Calculated properties

[r²SCAN+rVV10] Pb4CuRb3 in Pmmn, #59: net magnetic moment = 0.00 μB/atom
[r²SCAN+U+rVV10] FeKCl4 in P1, #1: volume = 27.8 Å³/atom; vs lab value: FeKCl4 (P21): volume 29.37 Å³/atom (293 K, diffraction)
[HSE06 hybrid DFT] InSeCl in R3m, #160: theoretical least direct gap = 2.51 eV
[r2SCAN meta-GGA] GaCo4Mn2Te in P4/mmm, #123: largest atomic moment = 3.49 μB, magnetisation = 1.29 T, size of the spin polarisation at Fermi level = 93 %, lead of parallel spins over the best other order = 178 meV per magnetic atom
[DFT (PBE)] CmPtAl in Pnma, #62: largest atomic moment = 6.63 μB, magnetisation = 0.00 T, size of the spin polarisation at Fermi level = 0.0 %, lead of parallel spins over the best other order = -8 meV per magnetic atom
[DFT (PBE)] VMoBC in Cmcm: formation energy = -0.49 eV/atom
[DFT (PBEsol)] InMgSc in I4mm, #107: volume = 22.1 Å³/atom
[r²SCAN+D3] ordered Gd2Te0.5Se0.5S2 in P2/m, #10: density = 6.20 g/cm³, energy above competing phases = 39 meV/atom